Computed values

compound & symmetry & system & expt. & theory & result \\
\hline
Ta$_2$MoSi$_2$ & P4/mbm & - & - & PET-OMat-S (machine-learned potential) & arithmetic mean of the Voigt and Reuss shear moduli 113.5 GPa; E$_{VRH}$ 288.1 GPa; elastic stiffness constant C$_{11}$ 355.0 GPa; elastic stiffness constant C$_{12}$ 139.3 GPa; elastic stiffness constant C$_{13}$ 152.9 GPa; elastic stiffness constant C$_{33}$ 280.6 GPa \\
DyNi2Pb & Fm-3m & - & - & MACE-MPA-0 (machine-learned potential) & arithmetic mean of the Voigt and Reuss shear moduli 20.67 GPa; E$_{VRH}$ 57.74 GPa; elastic stiffness constant C$_{11}$ 120.9 GPa; elastic stiffness constant C$_{12}$ 79.10 GPa; elastic stiffness constant C$_{44}$ 20.54 GPa; Poisson's ratio ν$_H$ in the Hill approximation 0.397 \\
MgSiO3 post-perovskite & Cmcm & - & MgSiO3 (Pnma): shear modulus 177 GPa (Brillouin scattering); MgSiO3 (enstatite, Pbca): Poisson's ratio 0.22, Debye temperature 734 K (298 K, from elastic constants); MgSiO3 (perovskite, Pnma): longitudinal speed of sound 10.94 km/s (298 K, isotropic average), transverse speed of sound 6.69 km/s (298 K); MgSiO3 (phase not stated): Young's modulus 90 GPa (ceramic) & rigid-ion Morse (force field) & arithmetic mean of the Voigt and Reuss shear moduli 79.04 GPa; E$_{VRH}$ 211.3 GPa; Poisson's ratio ν$_H$ in the Hill approximation 0.337; longitudinal wave velocity of the polycrystalline aggregate 9.155 km/s; speed of sound (shear waves, polycrystal) 4.541 km/s; Debye temperature derived from elastic moduli 737.8 K \\
Ba2MgSe2F2 & P-4m2 & - & - & PBEsol & arithmetic mean of the Voigt and Reuss shear moduli 25.37 GPa; E$_{VRH}$ 64.97 GPa; elastic stiffness constant C$_{11}$ 93.37 GPa; elastic stiffness constant C$_{12}$ 23.30 GPa; elastic stiffness constant C$_{13}$ 37.11 GPa \\
MoNi$_4$ & R$\bar{3}$m & - & Ni0.8Mo0.2 (alloy, Fm-3m): Young's modulus 189 GPa (film, electrodeposited, 29 wt% Mo, about 6 nm grains, nanoindentation) & MACE-MPA-0 (machine-learned potential) & arithmetic mean of the Voigt and Reuss shear moduli 76.29 GPa; E$_{VRH}$ 204.7 GPa; elastic stiffness constant C$_{11}$ 330.0 GPa; elastic stiffness constant C$_{12}$ 181.5 GPa; elastic stiffness constant C$_{13}$ 134.6 GPa; elastic stiffness constant C$_{33}$ 378.2 GPa \\
Rb$_2$Sn$_3$Te$_5$ & C2/m & - & - & r2SCAN & arithmetic mean of the Voigt and Reuss shear moduli 8.27 GPa; E$_{VRH}$ 21.34 GPa; Poisson's ratio ν$_H$ in the Hill approximation 0.291; longitudinal wave velocity of the polycrystalline aggregate 2.403 km/s; speed of sound (shear waves, polycrystal) 1.305 km/s \\
ordered Ba$_{0.5}$Ca$_{0.5}$O & P4/mmm & - & - & PBEsol & arithmetic mean of the Voigt and Reuss shear moduli 48.68 GPa; E$_{VRH}$ 123.6 GPa; elastic stiffness constant C$_{11}$ 150.8 GPa; elastic stiffness constant C$_{12}$ 63.05 GPa; elastic stiffness constant C$_{13}$ 53.11 GPa \\
Ca$_2$LuSbO$_6$ & C2/m & - & - & MACE-MPA-0 (machine-learned potential) & arithmetic mean of the Voigt and Reuss shear moduli 72.70 GPa; E$_{VRH}$ 185.1 GPa; Poisson's ratio ν$_H$ in the Hill approximation 0.273; longitudinal wave velocity of the polycrystalline aggregate 6.263 km/s; speed of sound (shear waves, polycrystal) 3.500 km/s; Debye temperature derived from elastic moduli 490.4 K \\
La$_6$In$_2$SnGe & F222 & - & - & SevenNet-0 (machine-learned potential) & arithmetic mean of the Voigt and Reuss shear moduli 7.03 GPa; E$_{VRH}$ 19.72 GPa; Poisson's ratio ν$_H$ in the Hill approximation 0.402; longitudinal wave velocity of the polycrystalline aggregate 2.570 km/s; speed of sound (shear waves, polycrystal) 1.040 km/s; Debye temperature derived from elastic moduli 110.4 K \\
Zn$_2$SnPbW$_2$O$_{12}$ & P$\bar{3}$ & - & - & PET-MAD-S 1.6 (machine-learned potential) & arithmetic mean of the Voigt and Reuss shear moduli 64.07 GPa; E$_{VRH}$ 172.6 GPa; elastic stiffness constant C$_{11}$ 300.4 GPa; elastic stiffness constant C$_{12}$ 165.9 GPa; elastic stiffness constant C$_{13}$ 134.8 GPa; elastic stiffness constant C$_{33}$ 238.0 GPa \\
CsAsCl$_6$ & F$\bar{4}$3m & - & - & PBEsol & arithmetic mean of the Voigt and Reuss shear moduli 2.05 GPa; E$_{VRH}$ 5.45 GPa; elastic stiffness constant C$_{11}$ 6.91 GPa; elastic stiffness constant C$_{12}$ 4.62 GPa; elastic stiffness constant C$_{44}$ 3.01 GPa \\
tetragonal CaNO2Ta & P4mm & - & - & PBEsol & arithmetic mean of the Voigt and Reuss shear moduli 58.26 GPa; E$_{VRH}$ 151.2 GPa; elastic stiffness constant C$_{11}$ 323.1 GPa; elastic stiffness constant C$_{12}$ 75.61 GPa; elastic stiffness constant C$_{13}$ 109.2 GPa \\
Rb$_2$LiGaF$_6$ & Fm$\bar{3}$m & at the lattice parameters of K$_2$LiGaF$_6$ & - & PET-MAD-S 1.6 (machine-learned potential) & arithmetic mean of the Voigt and Reuss shear moduli 34.94 GPa; E$_{VRH}$ 91.02 GPa; elastic stiffness constant C$_{11}$ 102.6 GPa; elastic stiffness constant C$_{12}$ 63.94 GPa; elastic stiffness constant C$_{44}$ 51.92 GPa; Poisson's ratio ν$_H$ in the Hill approximation 0.302 \\
HfAgSi$_2$ & P4/nmm & at the lattice parameters of HfCuSi$_2$ & - & HSE06 & arithmetic mean of the Voigt and Reuss shear moduli 101.3 GPa; E$_{VRH}$ 258.2 GPa; elastic stiffness constant C$_{11}$ 309.9 GPa; elastic stiffness constant C$_{12}$ 185.1 GPa; elastic stiffness constant C$_{13}$ 123.3 GPa; elastic stiffness constant C$_{33}$ 257.3 GPa \\
K$_2$CdSn & Cmcm & - & - & r2SCAN & arithmetic mean of the Voigt and Reuss shear moduli 9.18 GPa; E$_{VRH}$ 22.99 GPa; Poisson's ratio ν$_H$ in the Hill approximation 0.252; longitudinal wave velocity of the polycrystalline aggregate 2.856 km/s; speed of sound (shear waves, polycrystal) 1.644 km/s \\
RbVS$_2$O$_8$ & C2/m & - & - & PET-OMat-S (machine-learned potential) & arithmetic mean of the Voigt and Reuss shear moduli 19.49 GPa; E$_{VRH}$ 48.69 GPa; Poisson's ratio ν$_H$ in the Hill approximation 0.249; longitudinal wave velocity of the polycrystalline aggregate 4.458 km/s; speed of sound (shear waves, polycrystal) 2.576 km/s; Debye temperature derived from elastic moduli 341.6 K \\